Simulation summary

With DFT (PBEsol), we obtain for the rocksalt lithium chloride (110) surface (#225) (slab thickness = 9.0 Å) (remark: doubtful) a shortest nearest-neighbor distance of 2.357 Å.
With DFT (PBEsol), we obtain for erbium incorporated on the hafnium sublattice in titanium hafnium oxide TiHfO4 (#216) (1/4 substitution) a cell parameter a of 8.706 Å, an average distance from the dopant site to its 4 nearest neighbors of 2.042 Å and a relative variation of the volume per atom of 2.248 %.
With DFT-LDA, we obtain for a (10-11) surface slab of Ti2O (dititanium oxide) (t ≈ 11 Å, outermost Ti atoms replaced with Ag) a work function of 4.64 eV.
With DFT-LDA, we obtain for AgAlSSe (#24) an E_f of -0.73 eV atom⁻¹.
With MACE-MPA-0 (machine-learned potential), we obtain for C3Ge2Sn (#44) an E_f of 0.51 eV atom⁻¹.
With r2SCAN+rVV10, we obtain for S7SeW4 (#156) a computed widest band gap in the vicinity of the Fermi level of 0.926 eV and a computed occupied-unoccupied gap of 0.926 eV.
Calculations on CHfN3Zr3 (#107) with DFT (PBEsol) yield an E_f of -1.75 eV atom⁻¹.
With DFT (r2SCAN), we obtain for the calcium nickel zinc phosphide CaNiZnP2 (#119) an E_f of -0.67 eV atom⁻¹.
Calculations on a (11-20) surface slab of TaN (tantalum nitride) (t ≈ 7 Å, outermost Ta atoms replaced with W) with DFT-LDA yield a mean nearest-neighbor separation of 2.109 Å, a thickness d from the bottommost to the topmost atom of 5.535 Å and a nearest-neighbor distance between a substituted site and the rest of the film of 2.017 Å.
Calculations on a (100) slab of Ag-In compound AgIn (#12) (slab thickness = 14.4 Å) with DFT (PBE) (remark: doubtful) yield an electronic DOS in a window of about ±0.2 eV centered on the Fermi energy of 0.333 states/eV per atom.
Calculations on SSe5 (#5) with PBE+D3(BJ) yield a cell parameter a of 12.16 Å, a unit-cell parameter b of 4.148 Å and a cell length c of 6.991 Å.
Calculations on a (001) slab of barium phosphide Ba5P4 (#62) (slab thickness = 8.4 Å) with hybrid DFT (HSE06) yield a computed bandgap of 1.24 eV.
Calculations on Br3Cs2I3Sn (#42) with DFT (PBEsol) yield a cell parameter a of 11.14 Å, a unit-cell parameter b of 11.24 Å, a cell length c of 11.34 Å, a theoretical density of 4.699 g cm⁻³, a mean nearest-neighbor separation of 3.002 Å and a mean Cs–neighbor distance (12 nearest neighbors) of 3.977 Å.
Calculations on a (100) slab of Ru-Cu-Al compound RuCuAl4 (#11) (slab thickness = 12.4 Å) with DFT (PBEsol) yield a mean nearest-neighbor separation of 2.480 Å, a film thickness t from the outermost nuclear positions of 10.71 Å and a shortest nearest-neighbor distance of 2.470 Å.
With DFT-LDA, we obtain for indium incorporated on the zinc sublattice (site 3 of 3) in Hg3S5SeZn3 (#156) (1/9 substitution) (remark: doubtful: it includes the strain energy of another functional's geometry) a substitutional energy of 0.85 eV.
Calculations on a neutral missing indium atom in indium gallium aluminum oxide InGa2AlO6 (#146) (40 atoms/cell) with DFT (PBE) yield a M_tot per cell of 3 Bohr magnetons and a highest spin moment of any atom of 0.452 Bohr magnetons.
With DFT (PBEsol), we obtain for the yttrium scandium nitride Y3Sc4N7 (#160) a Voigt–Reuss–Hill shear modulus of 141.5 GPa, a Hill Young's modulus EH of 340.3 GPa, a C11 of 374.3 GPa, a C12 of 99.26 GPa and a C13 of 95.14 GPa.
With DFT (PBE), we obtain for AlAs2Bi2Ga3 (#8) an E_f of -0.15 eV atom⁻¹.
Calculations on a 2D form of BiSbTe3 with DFT (PBE) yield an E_vac − E_CBM of 4.48 eV.
Calculations on a sheet of SnO (Pnma) (3 layers) with optB88-vdW yield a computed min. direct gap of 2.437 eV. Experiment gives bulk SnO (P4/nmm) a smallest direct gap of 2.5 eV.
With DFT (PBEsol), we obtain for Ge substituting for In (site 2 of 6) in GaIn6P7 (R3m) (5.56% Ge) a cell parameter a of 4.113 Å, a cell length c of 70.28 Å, an average distance from the dopant site to its 4 nearest neighbors of 2.403 Å and a relative variation of the volume per atom of -0.501 %.
Calculations on scheelite-type yttrium orthovanadate with DFT (PBEsol) yield a cell parameter a of 5.009 Å, a cell length c of 11.13 Å, a theoretical density of 4.850 g cm⁻³, a mean nearest-neighbor separation of 1.828 Å and a mean Y–neighbor distance (8 nearest neighbors) of 2.350 Å. Experiment gives it a = 5.04, c = 11.24 Å (powder, X-ray diffraction). Experiment gives YVO4 (I41/amd) a density of 4.22 g/cm³ (298 K).
Calculations on the indium gallium aluminum antimonide InGaAl2Sb4 (#121) with DFT (PBE) yield an E_f of -0.15 eV atom⁻¹.
Calculations on the C2Ge3Si3Sn2 (11-20) surface (#160) (slab thickness = 7.4 Å) with vdW-DF-C09 (remark: doubtful: it includes the strain energy of another functional's geometry) yield a surface energy σ of 0.76 J/m².